Computed values

Compound, Space group, System, Theory, Remark, Result, experiment
(010) IrAsTe surface, P2_1/c, t_film = 12.3 Å, DFT-PBEsol, -, ionization potential (IP) 4.82 eV, -
Zn2SbNi3O8, R-3m, "indium on the zinc site (In_{Zn}), substituted fraction x = 1/4", DFT-HSE06, not the ground state, average DOS within approximately ±0.4 eV of the Fermi level 0.131 states/eV per atom; spin polarisation near the Fermi level 99.92 %; net spin magnetization integrated over the cell 11 μ_B; largest atomic spin magnetic moment 1.669 μ_B, -
Sn6SiO8, F-43m, "bismuth on the silicon site (Bi_{Si}), substituted fraction x = 1/4", DFT-r2SCAN, -, largest atomic spin magnetic moment 0.014 μ_B, -
Pd2In, Pnma, -, DFT-PBEsol, -, heat of formation -0.53 eV per atom, "formation enthalpy = -181.2 kJ/mol (powder, 320 K, liquid-tin solution calorimetry)"
La3Ni4Si2, C2/m, -, DFT-PBEsol, -, bulk modulus B 87 GPa, -
(010) PdAuAg4 surface, C2/m, t_film = 6.1 Å, DFT (LDA), doubtful, average DOS within approximately ±0.2 eV of the Fermi level 0.300 states/eV per atom, -
Zr3InC, C2/m, "neutral zirconium vacancy defect (Vac_{Zr}) (15-fold site), 30 atoms per supercell, pure elements as reference", WC, doubtful: it includes the strain energy of another functional's geometry, formation enthalpy 4.62 eV, -
La3Ag5Zn6, C2/m, "neutral antisite silver on the lanthanum sublattice (Ag_{La}) (17-fold site), supercell size: 28 atoms", M06-SX, -, average DOS within approximately ±0.4 eV of the Fermi level 0.374 states/eV per atom, -
WMo4Ge10, Fmmm, -, DFT-r2SCAN, -, lattice parameter a 4.695 Å; b-axis lattice constant 8.188 Å; cell parameter along the c axis 23.48 Å, -
GeO2, C2/m, "(100) surface, 13.7 Å film", HISS, -, ionization potential (IP) 10.63 eV, -
CaLaPdAg, Pm, -, PET-OMat-S (machine-learned potential), -, V/N 26.5 Å3/atom, -
Pd2Se3S, P-3m1, -, HSE03, -, average DOS within approximately ±0.4 eV of the Fermi level 0.294 states/eV per atom, -
La4GeAsS2, P2/m, "neutral As-on-S antisite (site 1 of 2), 32-atom cell, from the pure elements", DFT (LDA), doubtful: it includes the strain energy of another functional's geometry, formation enthalpy 1.49 eV, -
TiMoSiGe, Pmm2, "indium on the germanium site (In_{Ge}), substituted fraction x = 1/8", DFT-r2SCAN, -, average DOS within approximately ±0.4 eV of the Fermi level 0.628 states/eV per atom, -
GaAl3As4, R3m, "neutral Al vacancy (site 3 of 6), 48-atom cell, from the pure elements", MACE-MPA-0 (machine-learned potential), -, formation enthalpy 3.62 eV, -
AgSbS2 (silver antimony disulfide), Pnma, -, DFT-HSE06, -, heat of formation -0.24 eV per atom, "AgSbS2 (phase not stated): formation enthalpy = -103 kJ/mol (298 K, EMF)"
9R-barium metagermanate, -, -, DFT-r2SCAN, -, effective mass of electrons 0.34 mₑ, -
In3Ga3AlAs7, P1, "neutral Al-on-Ga antisite (site 2 of 3), 28-atom cell", DFT-HSE06, -, theoretical width of the largest electronic gap close to EF 1.006 eV; theoretical E_gap (HOMO-LUMO) 1.006 eV, -
Sc3ZrO, Cm, -, MVS, -, average DOS within approximately ±0.4 eV of the Fermi level 0.941 states/eV per atom, -
Zr5Ga4, P6_3/mcm, "sodium on the zirconium site (Na_{Zr}) (14-fold site), substituted fraction x = 1/20", DFT-r2SCAN, -, lattice parameter a 8.371 Å; cell parameter along the c axis 5.771 Å; ⟨d⟩ from the doped site to its 14 NNs 3.166 Å; volumetric strain based on volume per atom 0.209 %, -
(010) InAlSe2 surface, P-1, t_film = 15.1 Å, HISS, -, theoretical direct band gap 2.008 eV, -
HfPtGa6, R-3m, -, DFT-PBEsol, -, heat of formation -0.34 eV per atom, -
Mg2NbPd3, P4/mmm, -, DFT-PBEsol, -, average DOS within approximately ±0.2 eV of the Fermi level 0.417 states/eV per atom, -
WMoAl2N4, P3m1, "(11-20) surface, 6.0 Å film", HISS, -, electron affinity 3.23 eV, -